Computed values

formula, symmetry, case, functional, remark, result, experiment
HfRuIrIn, F-43m, -, mBEEF, -, N(E) within ~0.2 eV of EF 0.099 states/eV per atom, -
chalcopyrite magnesium silicon arsenide, -, -, PBE0@PBE, -, theoretical smallest valence-to-conduction band gap at the same k-point 2.373 eV, band gap 1.83 eV
monoclinic Mg2Cd2Zn2Te5Se, "Pm, monoclinic", -, r²SCAN-L, doubtful: it includes the strain energy of another functional's geometry, mixing energy relative to MgCdZnTe3 and MgCdZnSe3 in the R3m structure -8.134 meV per atom, -
hexagonal aluminium diboride (AlB2), "P6/mmm, hexagonal", +1% strain applied along the [0001] axis, GGA-PBEsol, -, theoretical band gap 0.00 eV, -
tetragonal WFe3Si2, "P4/mmm, tetragonal", +0.75% strain applied along the [100] axis, GGA-PBEsol, -, average volume per atom 11.1 Å³ per atom, -
trigonal KAsS2, "P-3m1, trigonal", -, PET-OMat-S+D3(BJ) (machine-learned potential), -, enthalpy of formation -0.66 eV per atom, -
rhombohedral bismuth iron oxide, "R3c, rhombohedral", -1.5% strain applied along the [0001] axis, PBEsol+U, -, theoretical smallest valence-to-conduction band gap at the same k-point 2.515 eV, -
monoclinic Nb2WVC4, "Cm, monoclinic", -, GGA-PBEsol, -, enthalpy of formation -0.18 eV per atom, -
Ti2NiSi2, P4/mbm, -, GGA-PBEsol, -, room-temperature resistivity 52.6 μΩ-cm, -
orthorhombic Ca2PdAu, "Amm2, orthorhombic", -, HSE06 hybrid DFT, doubtful: it includes the strain energy of another functional's geometry, enthalpy of formation -0.77 eV per atom, -
trigonal NiAl2, "P-3m1, trigonal", -, r2SCAN meta-GGA, -, phonon-limited in-plane resistivity ρab at 300 K 6.514 μΩ-cm; c-axis electron-phonon resistivity at 300 K 6.312 μΩ-cm; λ 0.250; electron mean free path at 300 K 16.39 nm, -
rhombohedral MgCrCl6, "R-3, rhombohedral", -, DFT-LDA, doubtful: it includes the strain energy of another functional's geometry, enthalpy of formation -1.38 eV per atom, -